Calculated properties

monoclinic TlBiTeSe (C2/m, monoclinic) / PET-OMAD-S (machine-learned potential) / shear modulus (Hill average) 17.18 GPa / Young's modulus (Hill average) 44.54 GPa / highest zone-centre vibration of the computed cell 133.5 cm⁻¹ / energy of mixing from TlBiSe2 and TlBiTe2 in the R-3m structure 3.734 meV/atom / Poisson's ratio (Hill average) 0.297 / longitudinal speed of sound in a polycrystal 2.672 km/s
wurtzite BeO (P63mc), -0.5% biaxial strain in the (0001) plane / PBEsol / shear modulus (Hill average) 155.8 GPa / Young's modulus (Hill average) 379.9 GPa / elastic constant C11 451.1 GPa / elastic constant C12 135.6 GPa / elastic constant C13 92.82 GPa [measured: unstrained BeO (P63mc): shear modulus 161.8 GPa (polycrystal, 298 K), Young's modulus 345 GPa (sintered ceramic); unstrained BeO (bromellite, P63mc): C11 470 GPa (298 K); unstrained BeO (hexagonal, P63mc): C13 88.5 GPa; unstrained BeO (wurtzite, P63mc): C12 126.5 GPa (single crystal, 298 K, adiabatic)]
cubic AgRh₃ (Pm3̄m, cubic) / PBEsol / shear modulus (Hill average) 96.75 GPa / Young's modulus (Hill average) 255.4 GPa / highest zone-centre vibration of the computed cell 230.7 cm⁻¹ / energy of mixing from Rh and Ag in the Fm-3m structure 298.3 meV/atom / Poisson's ratio (Hill average) 0.320 / longitudinal speed of sound in a polycrystal 5.484 km/s
tetragonal HfZrTiN₃ (I4mm, tetragonal) / PET-OMAD-S (machine-learned potential) / shear modulus (Hill average) 148.8 GPa / Young's modulus (Hill average) 372.3 GPa / elastic constant C11 450.7 GPa / elastic constant C12 213.2 GPa / elastic constant C13 110.8 GPa / elastic constant C33 477.9 GPa
rhombohedral CdHgTe₂ (R3m, rhombohedral) / PBEsol / shear modulus (Hill average) 14.10 GPa / Young's modulus (Hill average) 38.01 GPa / elastic constant C11 65.04 GPa / elastic constant C12 32.56 GPa / elastic constant C13 28.21 GPa / elastic constant C33 68.16 GPa
matlockite-type SrFCl (P4/nmm) / PET-OMAD-S (machine-learned potential) / shear modulus (Hill average) 25.95 GPa / Young's modulus (Hill average) 66.91 GPa / elastic constant C11 91.61 GPa / elastic constant C12 26.16 GPa / elastic constant C13 41.64 GPa / elastic constant C33 73.50 GPa [measured: C11 93.8 GPa (ultrasonic and Brillouin scattering), C12 29.6 GPa (ultrasonic and Brillouin scattering), C33 76.8 GPa (ultrasonic and Brillouin scattering)]
tetragonal ScAlN₂ (P4/nmm, tetragonal) / PBEsol / shear modulus (Hill average) 173.2 GPa / Young's modulus (Hill average) 412.9 GPa / elastic constant C11 454.6 GPa / elastic constant C12 56.70 GPa / elastic constant C13 140.0 GPa
tetragonal Ag₂AlInTe₄ (I4̄, tetragonal) / PET-OMAD-S (machine-learned potential) / shear modulus (Hill average) 16.02 GPa / Young's modulus (Hill average) 42.88 GPa / highest zone-centre vibration of the computed cell 295.6 cm⁻¹ / energy of mixing from AgInTe2 and AgAlTe2 in the I-42d structure 0.068 meV/atom / Poisson's ratio (Hill average) 0.338 / longitudinal speed of sound in a polycrystal 3.389 km/s
tetragonal YLuP₂O₈ (I4̄m2, tetragonal) / PET-OMAD-S (machine-learned potential) / shear modulus (Hill average) 70.88 GPa / Young's modulus (Hill average) 181.3 GPa / highest zone-centre vibration of the computed cell 1025 cm⁻¹ / energy of mixing from LuPO4 and YPO4 in the I41/amd structure 2.185 meV/atom / Poisson's ratio (Hill average) 0.279 / longitudinal speed of sound in a polycrystal 6.589 km/s
rock-salt LiF, pressurized to 20 GPa / PBEsol / shear modulus (Hill average) 90.38 GPa / Young's modulus (Hill average) 226.5 GPa / elastic constant C11 300.2 GPa / elastic constant C12 79.03 GPa / elastic constant C44 78.95 GPa [measured: LiF (Fm-3m) at ambient pressure: C11 114.4 GPa (298 K, ultrasonic pulse superposition), C44 63.6 GPa (single crystal); LiF (NaCl structure, Fm-3m) at ambient pressure: C12 47.6 GPa (single crystal, 298 K, adiabatic, ultrasonic); LiF (cubic, Fm-3m) at ambient pressure: shear modulus 48 GPa (293 K, polycrystal average from single-crystal data), Young's modulus 116 GPa (polycrystal, 293 K)]
rock-salt ScBi / PBEsol / shear modulus (Hill average) 32.22 GPa / Young's modulus (Hill average) 82.82 GPa / elastic constant C11 147.0 GPa / elastic constant C12 22.96 GPa / elastic constant C44 20.10 GPa / highest zone-centre vibration of the computed cell 194.2 cm⁻¹
3R-CuAlO₂ / PET-OMat-S (machine-learned potential) / shear modulus (Hill average) 74.34 GPa / Young's modulus (Hill average) 194.0 GPa / elastic constant C11 279.0 GPa / elastic constant C12 70.86 GPa / elastic constant C13 81.66 GPa / elastic constant C33 526.9 GPa
tetragonal RbInTe₂ (I4/mcm, tetragonal) / PET-OMAD-S (machine-learned potential) / shear modulus (Hill average) 9.16 GPa / Young's modulus (Hill average) 22.58 GPa / elastic constant C11 21.26 GPa / elastic constant C12 3.43 GPa / elastic constant C13 12.56 GPa / elastic constant C33 42.56 GPa
trigonal GaAlPSb (P3m1, trigonal) / PBEsol / shear modulus (Hill average) 36.73 GPa / Young's modulus (Hill average) 92.97 GPa / elastic constant C11 122.0 GPa / elastic constant C12 43.85 GPa / elastic constant C13 30.94 GPa
β-Mg₂Si / PBEsol / shear modulus (Hill average) 46.30 GPa / Young's modulus (Hill average) 109.1 GPa / elastic constant C11 119.2 GPa / elastic constant C12 25.27 GPa / elastic constant C44 45.87 GPa / Poisson's ratio (Hill average) 0.178 [measured: shear modulus 47.6 GPa (single crystal, isotropic average of measured single-crystal elastic constants), Young's modulus 120 GPa (antifluorite), C11 121 GPa, C12 22 GPa (single crystal, 298 K, adiabatic), C44 46.4 GPa (single crystal, 298 K, adiabatic), Poisson's ratio 0.18]
GaAl3N4 (I-42m) / PBEsol / shear modulus (Hill average) 115.8 GPa / Young's modulus (Hill average) 290.8 GPa / elastic constant C11 283.4 GPa / elastic constant C12 155.3 GPa / elastic constant C13 155.2 GPa
cubic Rb₂Se, pressurized to 2 GPa / PBEsol / shear modulus (Hill average) 6.72 GPa / Young's modulus (Hill average) 18.43 GPa / elastic constant C11 34.45 GPa / elastic constant C12 18.71 GPa / elastic constant C44 6.04 GPa
ilmenite-type MgSnO₃ / PBEsol / shear modulus (Hill average) 78.68 GPa / Young's modulus (Hill average) 201.4 GPa / elastic constant C11 288.9 GPa / elastic constant C12 124.2 GPa / elastic constant C13 83.63 GPa
cubic ScN / PET-OMAD-S (machine-learned potential) / shear modulus (Hill average) 164.0 GPa / Young's modulus (Hill average) 383.8 GPa / elastic constant C11 408.9 GPa / elastic constant C12 86.37 GPa / elastic constant C44 165.8 GPa / Poisson's ratio (Hill average) 0.170
monoclinic Ba₂Mg₄Bi₃As (Cm, monoclinic) / PBEsol / shear modulus (Hill average) 24.59 GPa / Young's modulus (Hill average) 60.67 GPa / highest zone-centre vibration of the computed cell 259.3 cm⁻¹ / energy of mixing from BaMg2Bi2 and BaMg2As2 in the P-3m1 structure 20.09 meV/atom / Poisson's ratio (Hill average) 0.234 / longitudinal speed of sound in a polycrystal 3.537 km/s
alpha-GeTe (R3m, rhombohedral) / PBEsol / shear modulus (Hill average) 33.51 GPa / Young's modulus (Hill average) 80.28 GPa / elastic constant C11 106.8 GPa / elastic constant C12 18.85 GPa / elastic constant C13 25.97 GPa [measured: shear modulus 20 GPa (resonant ultrasound spectroscopy at room temperature), Young's modulus 50.9 GPa (resonant ultrasound spectroscopy at room temperature)]
trigonal Pb₂CdS₃ (P3̄m1, trigonal) / PET-OMAD-S (machine-learned potential) / shear modulus (Hill average) 23.23 GPa / Young's modulus (Hill average) 61.97 GPa / elastic constant C11 88.09 GPa / elastic constant C12 47.19 GPa / elastic constant C13 50.47 GPa / elastic constant C33 86.46 GPa
antifluorite Na₂Se (Fm3̄m, cubic), +3% isotropic strain within the (001) plane / PBEsol / shear modulus (Hill average) 14.36 GPa / Young's modulus (Hill average) 35.08 GPa / energy relative to the unstrained cell 7.139 meV/atom / mean in-plane stress, positive in tension 1.435 GPa / Poisson's ratio (Hill average) 0.222
tetragonal CsKF₂ (P4/mmm, tetragonal) / PBEsol / shear modulus (Hill average) 13.13 GPa / Young's modulus (Hill average) 34.13 GPa / highest zone-centre vibration of the computed cell 205.1 cm⁻¹ / Poisson's ratio (Hill average) 0.299 / longitudinal speed of sound in a polycrystal 3.498 km/s / transverse speed of sound in a polycrystal 1.871 km/s